| formula | symmetry | system | expt. | method | remark | result |
|---|---|---|---|---|---|---|
| tetragonal SrCaMgSi7 | P-4m2 | at the lattice parameters of SrCaMgGa7 | - | DFT (PBEsol) | doubtful | density of electronic states g(E) within roughly 0.4 eV on either side of the Fermi level 0.418 states/eV per atom |
| tetragonal Sr2CoPd3Al4 | P-4m2 | - | - | MS-PBEl | doubtful: it includes the strain energy of another functional's geometry | ΔEf -0.59 eV atom⁻¹ |
| γ-Cu3Sn | - | pressurized to 16 GPa | Cu3Sn (Cmcm) at ambient pressure: volume 14.27 Å³/atom (293 K, diffraction) | MACE-MPA-0 (machine-learned potential) | - | V/N 13.0 Å³ per atom |
| tetragonal Hf2TaVCr8 | P-4m2 | - | - | HSE06 hybrid DFT | - | V/N 13.6 Å³ per atom |
| rhombohedral In4BAs4Sb | R3m | - | - | HSE06 hybrid DFT | - | theoretical band gap 0.00 eV |
| gamma-GaSe | - | uniaxially strained by +0.5% along [11-20] | GaSe (phase not stated): hole mass 0.5 m_e (density-of-states, approximate value, p-type, Hall constant) | r2SCAN+D3(BJ) | - | directionally averaged hole effective mass (harmonic mean) 0.311 m₀; E_strain 0.156 meV per atom; longitudinal stress in uniaxial tension (+) or compression (−) 0.472 GPa |
| tetragonal Y3Cu2Au | P4/mmm | - | - | DFT-LDA | - | density of electronic states g(E) within roughly 0.2 eV on either side of the Fermi level 0.592 states/eV per atom |
| orthorhombic B3Al4As6Sb | Imm2 | - | - | HSE06 hybrid DFT | - | theoretical minimum direct band gap 0.625 eV |